{"formula": "tetragonal ordered Zn0.5Cd0.5S", "sg": "P-4m2, No. 115", "xc": "DFT (PBE)", "elastic Debye temperature [K]": 274.3}
{"formula": "tetragonal ordered Hf0.5Zr0.5Si0.5Ge0.5O4", "sg": "I-4m2, No. 119", "xc": "MACE-MPA-0 (machine-learned potential)", "formation energy [eV/atom]": -3.01}
{"formula": "cubic strontium hydride fluoride", "sg": "F-43m, No. 216", "xc": "PBE+D3(BJ)", "volume [Å³/atom]": 16.5}
{"formula": "rhombohedral WSiC2", "sg": "R3m, No. 160", "case": "(11-20) surface plane, 6.2 Å thick", "xc": "DFT (PBEsol)", "mean distance to the nearest neighbour [Å]": 1.876, "distance between the film's outermost nuclei [Å]": 4.877, "shortest distance between two atoms [Å]": 1.799}
{"formula": "Li3Ag2F5", "sg": "Immm", "xc": "DFT (PBE)", "formation energy [eV/atom]": -2.06}
{"formula": "ThCr2Si2-type BaZn2P2", "xc": "DFT (PBEsol)", "formation energy [eV/atom]": -0.68}
{"formula": "orthorhombic GaAl5As6", "sg": "Pmm2, No. 25", "case": "substitutional Se on the As site (site 3 of 4), site fraction 1/24", "xc": "DFT (PBEsol)", "remark": "doubtful", "substitution energy [eV]": 0.23}
{"formula": "hcp ruthenium metal", "case": "(0001) surface plane, 17.0 Å thick", "xc": "WC", "density of states within about 0.2 eV of the Fermi level [states/eV per atom]": 0.960}
{"formula": "orthorhombic W2Mo", "sg": "Fmmm, No. 69", "case": "(001) surface plane, 20.2 Å thick", "xc": "DFT (PBE)", "mean distance to the nearest neighbour [Å]": 2.715, "distance between the film's outermost nuclei [Å]": 17.78, "shortest distance between two atoms [Å]": 2.673}
{"formula": "monoclinic HfPtS4", "sg": "P2/m, No. 10", "case": "2D sheet, 1L nanosheet", "xc": "rev-vdW-DF2", "lattice constant a [Å]": 3.587, "lattice constant b [Å]": 5.899}
{"formula": "Rb2CaZnF6", "sg": "P4/mmm", "case": "neutral Rb vacancy, 30-atom cell", "xc": "DFT (PBEsol)", "mean outward shift of the defect site's first shell of neighbours [Å]": 0.108, "largest shift of a host atom [Å]": 0.210}
{"formula": "tetragonal Ca3BN3", "sg": "P4/mmm, No. 123", "case": "(110) surface plane, 12.6 Å thick", "xc": "optB88-vdW", "ionization potential [eV]": 2.61}
{"formula": "tistarite (titanium sesquioxide)", "experimental value": "formation enthalpy = -1520 kJ/mol (α, 298 K)", "xc": "DFT (PBE)", "remark": "doubtful: it includes the strain energy of another functional's geometry", "formation energy [eV/atom]": -2.90}
{"formula": "orthorhombic tantalum(V) oxide", "sg": "Pmmn, No. 59", "case": "(010) surface plane, 13.1 Å thick", "xc": "DFT (LDA)", "remark": "doubtful: it includes the strain energy of another functional's geometry", "surface energy [J/m2]": 1.06}
{"formula": "monoclinic Au3Cd2", "sg": "C2/m, No. 12", "case": "(001) surface plane, 9.5 Å thick", "xc": "SevenNet-0 (machine-learned potential)", "surface energy [J/m2]": 0.55}
{"formula": "CuPt-ordered In0.5Al0.5P", "experimental value": "In0.5Al0.5P (zincblende random alloy, F-43m): smallest direct gap = 2.6 eV (film, low-temperature optical absorption)", "xc": "hybrid DFT (HSE06)", "calculated smallest direct gap [eV]": 2.272}
{"formula": "HfTiCSi", "sg": "Pmc21", "xc": "PET-MAD-S 1.6 (machine-learned potential)", "formation energy [eV/atom]": -0.44}
{"formula": "tetragonal Sr2HfSnO6", "sg": "I4/m, No. 87", "case": "neutral vacancy on the O sublattice (6-fold site), 30 atoms per supercell", "xc": "DFT (PBEsol)", "mean outward shift of the defect site's first shell of neighbours [Å]": -0.103, "largest shift of a host atom [Å]": 0.273}
{"formula": "trigonal ordered Ga0.5Al0.5N", "sg": "P3m1, No. 156", "case": "(11-20) surface plane, 7.8 Å thick", "xc": "DFT (LDA)", "ionization potential [eV]": 5.92}
{"formula": "trigonal Mo4W2C3Si3", "sg": "P321, No. 150", "xc": "SevenNet-0 (machine-learned potential)", "volume [Å³/atom]": 12.9}
{"formula": "rhombohedral ordered Rb0.5Na0.5F", "sg": "R-3m, No. 166", "xc": "DFT (PBE)", "calculated widest gap near the Fermi level [eV]": 5.585, "calculated gap between filled and empty levels [eV]": 5.585}
{"formula": "monoclinic CsReN2F2", "sg": "C2/c, No. 15", "xc": "DFT (PBEsol)", "remark": "doubtful", "hole mass (harmonic mean over directions) [m_e]": 0.670}
{"formula": "rhombohedral ordered Mg0.5Zn0.5GeO3", "sg": "R3, No. 146", "xc": "SevenNet-l3i5 (machine-learned potential)", "elastic constant C44 [GPa]": 47.18}
{"formula": "orthorhombic InAl2P3", "sg": "Imm2, No. 44", "case": "(100) surface plane, 7.9 Å thick", "xc": "DFT (LDA)", "electron affinity [eV]": 4.33}
{"formula": "rhombohedral ZrTa6", "sg": "R-3, No. 148", "xc": "PET-OMAD-S (machine-learned potential)", "volume [Å³/atom]": 18.1}
{"formula": "rhombohedral In2BiGaO6", "sg": "R3, No. 146", "xc": "rSCAN", "remark": "doubtful: it includes the strain energy of another functional's geometry", "formation energy [eV/atom]": -1.73}
{"formula": "ThPd", "sg": "Pnma", "xc": "DFT (PBEsol)", "lowest optical phonon at the zone centre (negative if imaginary) [cm⁻¹]": 50.42}
{"formula": "trigonal MnZnOTe", "sg": "P3m1, No. 156", "case": "(11-20) surface plane, 7.8 Å thick", "xc": "DFT (PBE)", "magnetic moment [μB/atom]": 1.25}
{"formula": "C54 TiGe2", "sg": "Fddd", "case": "(001) surface, 11.0 Å film", "xc": "DFT (PBE)", "density of states within about 0.2 eV of the Fermi level [states/eV per atom]": 0.755}
{"formula": "w-BN", "sg": "P63mc", "experimental value": "BN (hexagonal layered (hBN), P63/mmc): size of the birefringence = 0.9 (single crystal, at 250 nm, optically negative, imaging spectroscopic ellipsometry); BN (phase not stated): refractive index = 2.117 (at 589 nm, cation coordination 4, mean if anisotropic); BN (zincblende, F-43m): electronic permittivity = 4.46 (300 K)", "xc": "DFT (PBE)", "mean electronic relative permittivity": 4.607, "long-wavelength refractive index (mean over directions)": 2.146, "birefringence (extraordinary less ordinary index)": 0.037}
{"formula": "trigonal ordered In0.5Ga0.25Al0.25Sb", "sg": "P3m1, No. 156", "case": "(11-20) surface plane, 8.9 Å thick", "xc": "MACE-MPA-0 (machine-learned potential)", "surface energy [J/m2]": 0.36}
{"formula": "triclinic ordered Ta0.5Nb0.5WSi4", "sg": "P-1, No. 2", "xc": "PET-MAD-S 1.6 (machine-learned potential)", "transverse speed of sound in a polycrystal [km/s]": 4.241, "elastic Debye temperature [K]": 577.6}